Computed values

Compound & Symmetry & System & Theory & Remark & Result & experiment \\
\hline
LaCuO3 & Pm-3m & at 8 GPa & r2SCAN & - & mean atomic volume 10.9 Å^3/atom & LaCuO3 (P4/mmm) at ambient pressure: volume = 11.59 Å³/atom (diffraction) \\
MoGa₂ & P6₂22 & +1.5% biaxial strain in the (0001) plane & r2SCAN & - & relative change in the (0001) interplanar spacing -0.588 % & - \\
CrAsSiO & Pmmn & spins up-down-up-down & LDA & - & largest on-site spin moment 2.778 Bohr magnetons; ΔE relative to the FM-initialised state -133.5 meV per Cr atom & - \\
C40 TiSi₂ & - & +1% uniaxial strain along [1-100] & HSE06 & - & mean atomic volume 14.0 Å^3/atom & unstrained TiSi2 (Fddd): volume = 14.14 Å³/atom (diffraction) \\
C6H8N2O3 & C2/c & - & r²SCAN+D3(BJ) & - & mean atomic volume 8.8 Å^3/atom & volume = 9.15 Å³/atom (120 K, diffraction) \\
Y₆SiGe₅ & C2 & on the lattice of Zr6SiGe5 & r2SCAN & - & density of states within about 0.4 eV of the Fermi energy 0.540 states/eV per atom & - \\
TiCo₂Si₆ & P3̄m1 & -3% biaxial strain in the (11-20) plane, other dimensions held & revTPSS & - & density of states within about 0.2 eV of the Fermi energy 0.341 states/eV per atom & - \\
alpha-B2O3 & P3121 & -1.5% uniaxial strain along [0001] & GLLB-SC & doubtful & hole conductivity effective mass (directional harmonic mean) 4.244 m0 & - \\
Cs₂CaZn₂S₄ & C2/m & +1% uniaxial strain along [010] & r²SCAN+D3(BJ)-ATM & - & mean atomic volume 26.4 Å^3/atom & - \\
MnVCo3Ni3 & Amm2 & - & PET-OMat-S (machine-learned potential) & - & polycrystalline shear modulus in the Voigt-Reuss-Hill approximation 103.5 GPa; isotropic Young's modulus in the Voigt–Reuss–Hill (VRH) scheme 258.7 GPa; Poisson's ratio νH in the Hill approximation 0.250; longitudinal acoustic velocity (polycrystalline average) 6.017 km s⁻¹; shear sound speed (polycrystalline) 3.474 km s⁻¹; θD from the mean sound velocity 514.7 K & - \\
CaMn₂O₃ & Immm & - & PET-OMat-S (machine-learned potential) & - & mean atomic volume 12.3 Å^3/atom & - \\
CuNbO₃ & R3̄ & - & PBEsol & - & lattice parameter a 5.228 angstrom; length of lattice vector c 14.10 angstrom; crystallographic density Dx 6.105 g cm⁻³; average nearest-neighbor distance ⟨dNN⟩ 1.949 angstrom & - \\
C16H22Br6F2As2Sn & P-1 & - & r²SCAN+D3(BJ) & - & wavenumber of the lowest-lying optical phonon at the Brillouin zone centre (negative if imaginary) 21.26 cm-1; orientationally averaged electronic relative permittivity εr,∞ 2.981; directionally averaged long-wavelength refractive index 1.726 & - \\
K2CaPbCl6 & Fm-3m & - & PBEsol+D3(BJ) & - & hole conductivity effective mass (directional harmonic mean) 1.013 m0 & - \\
HfFePb & Pnma & - & r2SCAN & - & crystallographic density Dx 13.15 g cm⁻³; average nearest-neighbor distance ⟨dNN⟩ 2.514 angstrom; lattice parameter a 6.715 angstrom; unit-cell parameter b 4.295 angstrom; length of lattice vector c 7.731 angstrom; mean distance between the iron site and the 9 closest atoms 2.822 angstrom & - \\
Zr₂OsSi₂ & C2/m & - & r²SCAN+rVV10 & - & density of states within about 0.2 eV of the Fermi energy 0.385 states/eV per atom & - \\
Sc₃NiGa₂Al₃ & P6̄2m & - & TM & doubtful: it includes the strain energy of another functional's geometry & formation energy from the elements -0.70 eV atom⁻¹ & - \\
K₂NaGeOF₅ & I4mm & +2.25% biaxial strain in the (110) plane & GW (G0W0@r²SCAN) & - & calculated band-gap energy 7.19 eV & - \\
CsVF₆ & F4̄3m & - & r2SCAN & - & calculated minimum direct band gap 3.764 eV & - \\
FeNb2S6 & Cc & - & r²SCAN+rVV10 & - & formation energy from the elements -1.00 eV atom⁻¹ & - \\
InGaB₂As₄ & Cm & - & r2SCAN & - & formation energy from the elements -0.06 eV atom⁻¹ & - \\
LiScPdGe & P4/nmm & - & r2SCAN & doubtful & density of states within about 0.4 eV of the Fermi energy 0.377 states/eV per atom & - \\
Y₃Sc₂GaN₆ & Pmm2 & - & HSE06 & - & formation energy from the elements -1.57 eV atom⁻¹ & - \\
PdCu2Al3 & P4/mmm & -0.8% biaxial strain in the (001) plane & PBEsol & - & mean atomic volume 13.2 Å^3/atom & - \\